We ran r²SCAN on SiP2H2 in Fdd2 and found that its V/N is 16 Å³/atom.
We ran r²SCAN on K2NaAlP2 in Ibam and found that its V/N is 25 Å³/atom.
When elemental silicon in Pm is calculated with PBE, the V/N is 20 Å³/atom. In experiments on Si (Fd-3m), the volume is 20.02 Å³/atom (298 K, diffraction).
We ran r²SCAN on GdW3C4 in R3m and found that its V/N is 12 Å³/atom.
We ran r²SCAN on LiAgS in P4/nmm and found that its V/N is 17 Å³/atom.
When MnSnF4 in I4_1md is calculated with r²SCAN, the V/N is 16 Å³/atom.
We ran r²SCAN+U on Co3F10 in P-1 and found that its V/N is 13 Å³/atom.
We ran r²SCAN on ThRh2Sn in I4/mmm (no spin) and found that its V/N is 20 Å³/atom.
When K2Cd3Sn2 in I213 (no spin) is calculated with r²SCAN, the V/N is 37 Å³/atom.
When Y3O3ICl2 in C2/m is calculated with r²SCAN+rVV10, the V/N is 21 Å³/atom.
When Rh9Te in P4/nmm (no spin) is calculated with PBE, the V/N is 16 Å³/atom.
When CsRb3S2 in P2_1/m is calculated with r²SCAN+rVV10, the V/N is 35 Å³/atom.
When Nb2CN in I-42m is calculated with r²SCAN, the V/N is 11 Å³/atom.
When Li4V5O8(AsO4)3 in Pm is calculated with HSE06, the V/N is 12 Å³/atom.
We ran r²SCAN+U on BiNiF6 in R-3 and found that its V/N is 14 Å³/atom.
When LiCaAl(OH)6 in R3 is calculated with r²SCAN+rVV10, the V/N is 8 Å³/atom.